Task: estimate the PET-OMAD-S (machine-learned potential) result for ScNb3C2P2 (P3m1) (+1% uniaxial strain along [1-100]).
Answer: V/N 14 Å³/atom

Q: What does DFT-r2SCAN give for Cu2MgSe4Si (Pmn2_1) (+4.5% biaxial strain parallel to (010))?
A: The d_max from Si to its first coordination shell is 2.346 Å and the ε_zz (z normal to the (010) plane) is -3.744 %.

Task: estimate the DFT-r2SCAN result for Ge4MoTi2V4W (Cm).
Answer: V/N 15 Å³/atom

Q: What does PET-OMat-S (machine-learned potential) give for RuPd3Co2 (P3m1)?
A: The Voigt–Reuss–Hill shear modulus is 74.77 GPa, the Young's modulus (Voigt–Reuss–Hill average) is 198.4 GPa, the C11 is 329.1 GPa, the C12 is 147.0 GPa, the C13 is 113.5 GPa and the C33 is 315.6 GPa.

Q: What does DFT-r2SCAN give for L12 Cu3Pd (-3% strain along [111], no Poisson relaxation)?
A: The calculated electronic band gap is 0.0 eV.
Measurements on unstrained Cu3Pd (Fm-3m) find a band gap of 0 eV (a metal, no gap).

Q: What does rev-vdW-DF2 give for scandium(III) sulfide (Sc2S3) (R-3m)?
A: The median energy of optical transitions is 4.237 eV.

Task: estimate the WC result for ordered Sc0.75Al0.25N (P2/m).
Answer: calculated lowest direct bandgap 0.195 eV

Q: What does DFT-HSE06 give for Cu4MnSeTe3 (Cm)?
A: The calculated electronic band gap is 0.0 eV.

Task: estimate the DFT-HSE06 result for C7H10Se5 (P1) (remark: doubtful: it includes the strain energy of another functional's geometry).
Answer: ΔH_f 0.1 eV atom⁻¹

Task: estimate the DFT-PBEsol result for NiP2Si (Ima2).
Answer: calculated electronic band gap 0.0 eV

Task: estimate the r2SCAN+rVV10 result for MnSe3Ta (P2_1/m) (under 4 GPa) (remark: doubtful: this method may have relaxed the cell to another structure than the given one).
Answer: V/N 20 Å³/atom

Task: estimate the DFT-PBEsol result for CuPt (Pmma).
Answer: near-Fermi-level density of states (DOS, window half-width ≈ 0.2 eV) 0.879 states/eV per atom

Q: What does DFT (LDA) give for beta-tin selenide (remark: doubtful: the gap is so narrow that the bands may be crossed or inverted)?
A: The calculated lowest direct bandgap is 0.261 eV.
Experiment gives SnSe (orthorhombic layered, Pnma) a smallest direct gap of 1.06 eV (single crystal, 300 K, spectroscopic ellipsometry).

Q: What does r2SCAN+D3(BJ) give for magnesium aluminate spinel (Fd-3m) (ε_[111] = +1.5%, uniaxial)?
A: The reflectance at 589 nm is 6.537 %, the real part of the complex refractive index at 589 nm is 1.687, the optical extinction coefficient at a wavelength of 589 nm is 0.000, the real part of the complex refractive index at 193 nm is 1.977 and the optical extinction coefficient at a wavelength of 193 nm is 0.127.
As measured, unstrained MgAl2O4 (cubic spinel, Fd-3m) has a refractive index of 1.72 (ceramic).

Task: estimate the HSE12s result for CuSiTi (P6_3/mmc).
Answer: calculated electronic band gap 0.0 eV

Task: estimate the r2SCAN+rVV10 result for ordered Sn0.5Si0.3Ge0.2 (Cm).
Answer: V/N 27 Å³/atom